Within HSE06+D3(BJ), RuO₄ (ruthenium tetraoxide) in C2/c ([100] axis strained by +1.5%, remaining dimensions unchanged) is found to have a computed minimum direct band gap of 3.588 eV and a median energy of optical excitations of 6.343 eV.
Within N12, NbGaF₈ in Cmmm is found to have a computed minimum direct band gap of 3.319 eV.
TiZrS₄ in P2/m (biaxially strained by -1.5% in the (100) plane) was studied in optB88-vdW (remark: doubtful: the gap is so narrow that the bands may be crossed or inverted), where its computed minimum direct band gap equals 0.345 eV.
Al₂In₂PAs₃ in Cmm2 (biaxially strained by -3% in the (001) plane) was studied in r2SCAN, where its computed minimum direct band gap equals 1.371 eV.
When BiNbO4 (P-1) is measured, the optical gap is 3.36 eV (at an unstated temperature, by diffuse reflectance, on a polycrystal). BiNbO₄ (bismuth orthoniobate) in Cmc2₁ (uniaxial strain ε = -2% along [100]) was studied in HSE06, where its computed minimum direct band gap equals 4.016 eV, its E(ε) − E(0) equals 4.842 meV/atom and its uniaxial stress (tension positive) equals -5.437 GPa.
Within HSE06, Sn₂GeS₆ in R3̄ (keeping the Sn₂GeSe₆ lattice) is found to have a computed minimum direct band gap of 2.065 eV.
Within HSE06+D3(BJ), C₂H₆N₄Se₂ in P2₁/c (biaxially strained by +1.5% in the (001) plane) is found to have a computed minimum direct band gap of 2.095 eV, a hole effective mass mh* harmonically averaged over directions of 1.261 m₀, an E(ε) − E(0) of 0.447 meV/atom and an average in-plane normal stress (+ tensile, − compressive) of 0.396 GPa.
ZnCu₂GeS₂Te₂ in C2 (biaxially strained by -1.2% in the (001) plane) was studied in HSE06, where its computed minimum direct band gap equals 1.098 eV, its E(ε) − E(0) equals 2.087 meV/atom and its average in-plane normal stress (+ tensile, − compressive) equals -1.232 GPa.